Simulation summary

* SnS (space group Pmn2₁): optB88-vdW volume 25.7 Å³ per atom [experiment: SnS (Pnma): volume 24.19 Å³/atom (diffraction)]
* C₂H₂N₂S₂ (space group Pbca): r²SCAN+D3(BJ) longest distance from H to its first shell of neighbours 1.082 Å
* AuInTeSe (space group P4mm): DFT-LDA (remark: doubtful: it includes the strain energy of another functional's geometry) energy of formation -0.17 eV per atom
* Ba₂Mg₄GaSn₃ (space group P-4m2): r2SCAN meta-GGA volume 28.4 Å³ per atom
* NbMnGa (space group I4mm), on the lattice of VMnGa: r2SCAN meta-GGA density of states within about 0.2 eV of the Fermi level 0.866 states/eV per atom, mean Fermi velocity 2.573 10⁵ m/s
* wurtzite HgTe (space group P63mc): DFT-LDA volume 33.2 Å³ per atom [experiment: HgTe (F-43m): volume 33.50 Å³/atom (diffraction)]
* ZrS₃ (space group Cmcm), at 3 GPa: optB86b-vdW hole mass (harmonic mean over directions) 1.591 m_e [experiment: ZrS3 (P21/m) at ambient pressure: hole mass 0.87 m_e (along b, nano-ARPES)]
* ZrVNi2Si4 (space group P4mm): HSE06 hybrid DFT calculated band gap 0.00 eV